Computed values

According to HSEsol, Ba₂SrTi₃O₉ (space group P4mm) has a theoretical band gap of 3.23 eV.
According to AM05, a two-dimensional (2D) nanosheet of ordered PdSe₀.₅Te₀.₅ has a ΔEf of -0.13 eV per atom.
According to rVV10, ordered Sn₂.₅Ge₀.₅C₂ (space group P3m1) has an average volume per atom of 19.1 Å³ per atom.
At the GGA-PBEsol level, Zn₃SeTe₂ (space group I4̄m2) (+1.2% strain applied along the [001] axis) shows an average volume per atom of 26.1 Å³ per atom.
At the PET-OMAD-S (machine-learned potential) level, In₅GaSb₆ (space group Pm) (+1.2% strain applied along the [010] axis) shows an average volume per atom of 33.7 Å³ per atom.
At the GGA-PBEsol level, ordered Sn₀.₂₅Si₀.₇₅O₂ (space group C2) shows a minimum distance from Si to its nearest neighbors of 1.618 Å and a distance from Si to its farthest first-shell neighbor of 1.635 Å.
At the GGA-PBE level, ordered Hf₀.₂₅Ti₀.₇₅N (space group P4/mmm) (biaxially strained by +0.5% in the (001) plane) shows a N(E) within ~0.2 eV of EF of 0.429 states/eV per atom, a strain energy Es of 0.891 meV atom⁻¹ and an avg. in-plane stress (+ = tension) of 3.115 GPa.
According to SevenNet-0 (machine-learned potential), Al₂Ga₂SiO₈ (space group C2/m) (remark: without LO-TO splitting) has a highest phonon wavenumber at q = 0 (without LO–TO splitting) of 837 cm-1.
Measurements on unstrained MoN (P63mc) find a volume of 10.01 Å³/atom (diffraction). According to MACE-MPA-0 (machine-learned potential), δ-MoN (space group P6₃mc) (biaxially strained by +1% in the (0001) plane) has an average volume per atom of 10.1 Å³ per atom.
According to HSE06@PBE, Mg₄Cl₅F₃ (space group P4̄3m) has a theoretical direct band gap of 4.854 eV.
At the PET-MAD-S 1.6 (machine-learned potential) level, Ag4CuAl5 (space group P-6m2) (-0.75% uniaxial strain along [0001]) shows an average volume per atom of 15.9 Å³ per atom.
According to GGA-PBE, Zr4Al2SbP (space group Pm) (-1.5% biaxial strain in the (001) plane) has a N(E) within ~0.2 eV of EF of 0.361 states/eV per atom, a strain energy Es of 5.091 meV atom⁻¹ and an avg. in-plane stress (+ = tension) of -2.594 GPa.
According to GGA-PBE, a two-dimensional (2D) nanosheet of Mg₃CuCl₈ (+0.8% in-plane biaxial strain) has a N(E) within ~0.2 eV of EF of 0.373 states/eV per atom, a spin polarization near the Fermi level of -98.46 %, a highest spin moment of any atom of 0.527 μB, a strain energy Es of 0.475 meV atom⁻¹ and an average in-plane stress (tensile positive) of 0.374 N/m.
Measurements on unstrained OsSe2 (Pa-3) find a volume of 17.52 Å³/atom (diffraction). At the GGA-PBEsol level, OsSe₂ (space group Pa3̄) (biaxially strained by -1.2% in the (001) plane) shows an average volume per atom of 17.2 Å³ per atom.
According to GGA-PBE, HfZrCN (space group P4/mmm) has a frequency of the lowest Γ-point optical mode (negative values denote imaginary frequencies) of 182.1 cm-1.
According to LDA (VWN), HfZrV2S8 (space group P2/m) (no spin) (remark: doubtful: it includes the strain energy of another functional's geometry) has an energy relative to the solution obtained from ferromagnetic initial spins of -26.05 meV per V atom.